Calculated properties

## CaClI (C2/m)
r²SCAN+D3(BJ) results
energy of formation: -2.43 eV per atom

## Mg3Sn2S2Te3 (R3m)
PET-OMat-S (machine-learned potential) results
energy of formation: -0.71 eV per atom

## Ag2 Cd1 Ge1 S3 Te1 (Pc)
DFT (PBEsol) results
energy of formation: -0.27 eV per atom

## Mo2 Ta1 Ti1 W2 (I4/mmm)
PET-OMat-S (machine-learned potential) results
energy of formation: -0.12 eV per atom

## Cd1 Cu2 Y2 (P4/mbm)
HSE06 hybrid DFT results
remark: doubtful: it includes the strain energy of another functional's geometry
energy of formation: -0.32 eV per atom

## S2 Se4 Sn3 (P3m1)
SCAN results
remark: doubtful: it includes the strain energy of another functional's geometry
energy of formation: -0.38 eV per atom

## As1 Ba2 In3 Sb2 Sr1 (Amm2)
PET-OMat-S (machine-learned potential) results
remark: doubtful: it relaxed to a cell whose proportions differ from the given one's by over 8%
energy of formation: -0.64 eV per atom

## Sb2 Sc3 Te1 (P6₃/mmc)
TM results
remark: doubtful: it includes the strain energy of another functional's geometry
energy of formation: -1.10 eV per atom

## Ti3MoCo2 (P-3m1)
DFT (PBEsol) results
energy of formation: -0.35 eV per atom

## Te2 Zr1 (R3̄m)
SCAN+rVV10 results
energy of formation: -0.95 eV per atom
experiment: Te2 Zr1 (P-3m1): formation enthalpy = -294.1 kJ/mol, or -1.016 eV/atom (powder, 298.15 K, fluorine combustion calorimetry)

## Ga1 In3 O8 Sr2 (R3̄m)
MACE-MPA-0 (machine-learned potential) results
energy of formation: -2.12 eV per atom

## CaYAg2Ga4 (Amm2)
PET-MAD-S 1.6 (machine-learned potential) results
energy of formation: -0.50 eV per atom